{"compound": "FeNi2", "space_group": "Cmmm", "method": "LDA", "computed E_gap [eV]": 0.0}
{"compound": "BaSnGe3O9", "space_group": "P-6c2", "method": "HSE06@PBE", "computed E_gap [eV]": 4.8}
{"compound": "delta-Ni₂Si", "system": "-0.5% strain applied along the [001] axis", "observed": "unstrained Ni2Si (Pnma): band gap 0 eV (metallic, no gap)", "method": "PBEsol", "computed E_gap [eV]": 0.0}
{"compound": "Ag1 Au2 Hf1 Zr5", "space_group": "Fmm2", "system": "(001) in-plane biaxial strain of +4.5%, no out-of-plane cell relaxation", "method": "PBEsol", "computed E_gap [eV]": 0.0}
{"compound": "O5 Sb1 Ta1", "space_group": "P1", "system": "P1 atomic arrangement with 67% mixed pairs", "method": "HSE06@PBE", "computed E_gap [eV]": 3.6}
{"compound": "Mo3 Re1 S8", "space_group": "P6̄m2", "system": "+2% strain applied along the [112̄0] axis", "method": "LDA", "computed E_gap [eV]": 0.0}
{"compound": "Al1 H3", "space_group": "R3̄c", "observed": "optical gap 3.72 eV (powder, UV-vis diffuse reflectance absorption edge)", "method": "GW (G₀W₀@PBE)", "computed E_gap [eV]": 4.3}
{"compound": "Mn3 O7 Zn1", "space_group": "R3̄", "system": "+1% (0001) biaxial strain", "method": "PBEsol", "computed E_gap [eV]": 1.0}
{"compound": "O1 Pb1", "space_group": "Pmn2₁", "system": "(010) in-plane biaxial strain of +1.5%, no out-of-plane cell relaxation", "observed": "O1 Pb1 (P4/nmm): band gap 1.94 eV (an indirect gap, at 300 K, by optical absorption, on a single crystal)", "method": "HSE06@PBE", "computed E_gap [eV]": 2.6}
{"compound": "α-GeTe", "system": "(112̄0) in-plane biaxial strain of +1.6%, no out-of-plane cell relaxation", "observed": "unstrained GeTe (R3m): optical gap 0.5 eV", "method": "HSE03", "computed E_gap [eV]": 0.5}
{"compound": "ordered ZrW₀.₅Mo₁.₅N₃", "space_group": "P3m1", "system": "-1% (112̄0) biaxial strain", "method": "PBEsol", "computed E_gap [eV]": 0.0}
{"compound": "Cr3 P1", "space_group": "I4̄2m", "system": "(110) in-plane biaxial strain of -3%, no out-of-plane cell relaxation", "method": "PBE", "computed E_gap [eV]": 0.0}